We ran HSE06 on a neutral O vacancy in Sr2PtNiO6 (R-3) (40-atom cell) and found that its calculated widest gap near the Fermi level is 0.614 eV and its calculated gap between filled and empty levels is 0.614 eV.
We ran HSE06 on a sheet of ZnMoF6 and found that its calculated widest gap near the Fermi level is 2.841 eV, its calculated gap between filled and empty levels is 2.303 eV and its largest spin moment on one atom is 1.748 μB.
We ran r²SCAN0 on Zn_Cd^{0} in CdZnGeO4 (Cmcm) (28-atom host supercell) and found that its calculated widest gap near the Fermi level is 4.277 eV and its calculated gap between filled and empty levels is 4.277 eV.
We ran r²SCAN on InGa3P3Sb (Pm) and found that its calculated widest gap near the Fermi level is 0.221 eV and its calculated gap between filled and empty levels is 0.221 eV.
We ran DD-RSH-CAM+SOC on La4N2Se3 (C2/c) and found that its calculated widest gap near the Fermi level is 2.577 eV and its calculated gap between filled and empty levels is 2.577 eV.
In the lab, undoped CdGeAs2 (I-42d) shows a band gap of 0.53 eV. We ran PBE0-1/3 on Ca substituting for Cd in chalcopyrite CdGeAs2 (I-42d) (1 in 10) and found that its calculated widest gap near the Fermi level is 1.603 eV and its calculated gap between filled and empty levels is 1.603 eV.
Measurements on undoped BaZrO3 (perovskite, Pm-3m) find a band gap of 5.0 eV (powder, optical spectroscopy). When Mg_Ba in cubic BZO (1/8 substitution) is calculated with r²SCAN50, the calculated widest gap near the Fermi level is 8.339 eV and the calculated gap between filled and empty levels is 8.339 eV.
We ran HSEsol on Sr3Sb2S4Te2 (R-3m) and found that its calculated widest gap near the Fermi level is 1.202 eV and its calculated gap between filled and empty levels is 1.202 eV.